Simulation summary

MgGa2S2Te2 [C2, No. 5] was studied in r2SCAN, where its lowest optical phonon frequency at Γ (imaginary shown as negative) equals 65.43 1/cm, its average high-frequency dielectric constant equals 6.277 and its directionally averaged long-wavelength refractive index equals 2.505.
SrRhGa [P4/nmm] was studied in AM05, where its density of states within about 0.2 eV of the Fermi energy equals 0.316 states/eV per atom.
Within HSE06, V3Nb5 [P4/mmm, No. 123] is found to have a cell volume per atom of 16.1 Å^3/atom.
Ti5Pd [Cmmm, No. 65] was studied in r2SCAN (remark: without LO-TO splitting), where its top zone-centre optical mode equals 277 1/cm.
Within r2SCAN, LuLi2GaS4 [I-4, No. 82] is found to have a static relative permittivity of 7.0.
Ta3Nb4 [I4/mmm, No. 139] (under biaxial strain of -1.6% in the (001) plane) was studied in PBEsol, where its density of states within about 0.2 eV of the Fermi energy equals 1.435 states/eV per atom, its strain energy per atom equals 5.995 meV per atom and its mean in-plane stress σ_∥ (positive = tensile) equals -4.097 GPa.
Within PET-MAD-S 1.6 (machine-learned potential), Hf3TaCN3 [Immm, No. 71] is found to have a cell volume per atom of 11.6 Å^3/atom.
Within r2SCAN, Rb2Ag2SeTe [P-6m2, No. 187] ((10-10) plane strained biaxially by -3%, remaining dimensions unchanged) is found to have a strain energy per atom of 12.26 meV per atom and a mean in-plane stress σ_∥ (positive = tensile) of -2.186 GPa.
Mg2HfTiO6 [R3, No. 146] (under uniaxial strain of +1.5% in the [0001] direction, other dimensions fixed) was studied in PBEsol, where its static relative permittivity equals 22.5.
Within rev-vdW-DF2, TiAgAu [I4mm, No. 107] is found to have a density of states within about 0.2 eV of the Fermi energy of 0.611 states/eV per atom, an average Fermi velocity of 2.180 10⁵ m/s, an electron spin polarization in an energy window around E_F of 29.50 % and a largest local spin magnetic moment μ_spin of 0.301 μB.
Within PBEsol, Cs4AuCl3 [Pm-3m, No. 221] is found to have a B_0 of 14 GPa.
Within PBEsol, BaAg2S2 [I4/mmm, No. 139] is found to have a computed lowest direct bandgap of 1.041 eV.
Al2PAs [P3m1, No. 156] (under biaxial strain of +2.4% in the (0001) plane) was studied in PBEsol+D3(BJ), where its computed VBM–CBM gap equals 1.52 eV.
MoSe3 [P6322] was studied in PET-MAD-S 1.6 (machine-learned potential), where its cell volume per atom equals 22.4 Å^3/atom.
RbNaAsH [P3m1] (on the lattice of CsNaAsH) was studied in DSH, where its computed lowest direct bandgap equals 1.872 eV.
Within PBEsol, CsBeP [P6_3/mmc, No. 194] is found to have a lowest optical phonon frequency at Γ (imaginary shown as negative) of 42.62 1/cm.
SrIrZn2 [R3m, No. 160] (under biaxial strain of -4.5% in the (0001) plane) was studied in HSE06, where its computed VBM–CBM gap equals 0.00 eV.
AlP [P-6m2] was studied in LDA, where its density of states within about 0.2 eV of the Fermi energy equals 0.317 states/eV per atom, its average Fermi velocity equals 11.38 10⁵ m/s and its total energy per atom referenced to the zinc-blende (B3) structure equals 423.8 meV per atom.
CaCuTeF [P4/nmm] was studied in PBEsol+SOC, where its lowest optical phonon frequency at Γ (imaginary shown as negative) equals 40.88 1/cm.
Within MACE-MPA-0 (machine-learned potential), AuPdAgIn [Pmmm] is found to have a B_0 of 107 GPa.
Within Hartree-Fock, GaBi3Se3Te3 [Pm, No. 6] is found to have a computed VBM–CBM gap of 4.81 eV.
zirconium trialuminide [P4/mmm, No. 123] was studied in r2SCAN, where its computed VBM–CBM gap equals 0.00 eV. When Al3Zr (tetragonal, I4/mmm) is measured, the band gap is 0 eV (a metal, no gap).
GaGeSbSe4 [R3m] (on the lattice of ScGeSbSe4) was studied in HLE17 (remark: doubtful: the gap is so narrow that the bands may be crossed or inverted), where its computed VBM–CBM gap equals 0.11 eV.
Within PBEsol, SrCu2 [I4_1/amd, No. 141] is found to have a density of states within about 0.2 eV of the Fermi energy of 0.417 states/eV per atom, an isotropically averaged Drude plasma energy of 4.352 eV, a Drude plasma frequency for light polarized in the basal plane of 3.820 eV, a free-carrier plasma energy in the c direction of 5.258 eV, a directionally averaged resistivity–mean free path product of 16.90 10⁻¹⁶ Ω m² and a bulk resistivity × MFP, basal plane of 23.06 10⁻¹⁶ Ω m².
B2 ruthenium aluminide [Pm-3m, No. 221] (under biaxial strain of -1.5% in the (110) plane) was studied in HSE06, where its lowest optical phonon frequency at Γ (imaginary shown as negative) equals 311.2 1/cm.
Within SOGGA, InAl3P3Sb [R3m] is found to have a cell volume per atom of 23.5 Å^3/atom.
Within HSE06, Cr2Zn [I4/mmm] (on the lattice of Cr2Al) is found to have a lowest optical phonon frequency at Γ (imaginary shown as negative) of -100.1 1/cm.
Within LDA, TiZn2Si [P4/mmm, No. 123] is found to have a cell volume per atom of 13.4 Å^3/atom.
Within HSE06, CsCl-type RhGa is found to have a density of states within about 0.2 eV of the Fermi energy of 0.231 states/eV per atom and an average Fermi velocity of 6.826 10⁵ m/s.
delafossite ScCuO2 [R-3m] was studied in r2SCAN, where its lattice parameter a equals 3.216 Å, its unit-cell parameter c equals 17.03 Å, its crystallographic density D_x equals 4.589 g cm⁻³, its average distance from each atom to its closest neighbor equals 1.895 Å, its minimum first-shell distance around O equals 1.822 Å and its maximum distance from O to its first-shell neighbors equals 1.822 Å. In experiments on it, a = 3.223, c = 17.071 Å (3-layer polytype, powder X-ray diffraction).
Sr3Sc2O6 [I4/mmm, No. 139] (under biaxial strain of +2.4% in the (001) plane) was studied in PBEsol, where its cell volume per atom equals 15.2 Å^3/atom.
Pt5Ag3 [R-3m, No. 166] was studied in HSE06, where its computed VBM–CBM gap equals 0.00 eV.